Crystal	Space group	Case	experiment	Theory	Remark	Result
molybdomenite (PbSeO3)	-	+1.6% equibiaxial strain in (001)	-	DFT-LDA	-	strain energy per atom 2.757 meV/atom; mean in-plane stress (negative in compression) 1.712 GPa
Sr2ZrNbO6	P4/mmm, tetragonal	-	-	SevenNet-0 (machine-learned potential)	-	bulk modulus K 157 GPa
In2PSb	R3m	at 8 GPa	-	optB88-vdW	doubtful	electronic density of states near the Fermi level (within about 0.2 eV) 0.045 states/eV per atom
MgAg2	P63/mmc, hexagonal	-	-	GGA-PBE	-	electronic density of states near the Fermi level (within about 0.4 eV) 0.382 states/eV per atom; E − E(C2/m) 45.80 meV/atom
HfZrN2	Fdd2, orthorhombic	-	-	PET-MAD-S 1.6 (machine-learned potential)	-	transverse sound velocity v_t of the polycrystalline aggregate 4.053 km/s; Debye characteristic temperature from elastic data 585.2 K
RuFeCoSi	F-43m, cubic	-	a = 5.77 Å (powder X-ray diffraction)	GGA-PBEsol	-	length of lattice vector a 5.711 Å; density 8.699 g cm⁻³; average nearest-neighbour interatomic distance 2.473 Å
Ti2CoCu	P4/mmm, tetragonal	+1% strain applied along the [100] axis	-	GGA-PBEsol	-	length of lattice vector c 2.915 Å; density 6.809 g cm⁻³; average nearest-neighbour interatomic distance 2.578 Å; minimum distance from Ti to its nearest neighbors 2.578 Å; distance from titanium to the furthest atom in its first coordination sphere 2.594 Å; ⟨ε_⊥⟩ -0.377 %
PtAuCuAl	Pmmm, orthorhombic	under 9 GPa	-	CHGNet 0.3.0 (machine-learned potential)	doubtful: it relaxed to a cell whose proportions differ from the given one's by over 8%	average volume per atom 14.1 A^3/atom
NiAuIn2	C2/m, monoclinic	-	-	PET-OMat-S (machine-learned potential)	-	average volume per atom 20.4 A^3/atom
Ta2NbC3	I4/mmm, tetragonal	-	-	DFT-LDA	-	electronic density of states near the Fermi level (within about 0.2 eV) 0.283 states/eV per atom
LiNO3	R-3c, rhombohedral	-0.5% strain applied along the [11-20] axis	-	GGA-PBEsol	-	⟨ε_⊥⟩ 0.115 %
Ta5CrN6	P-31m, trigonal	-	-	SevenNet-l3i5 (machine-learned potential)	-	ΔH_f -0.80 eV per atom
Ge4Te3S	-	sheet	-	PBE0@PBE	-	theoretical bandgap 1.94 eV
CaGa2Se4	I-4, tetragonal	-	-	GGA-PBE	-	Debye characteristic temperature from elastic data 172.0 K
InS	-	nanosheet	-	DFT-LDA	-	ionization energy 5.92 eV
ZnAl	Cm, monoclinic	-	-	GGA-PBE	-	average volume per atom 15.9 A^3/atom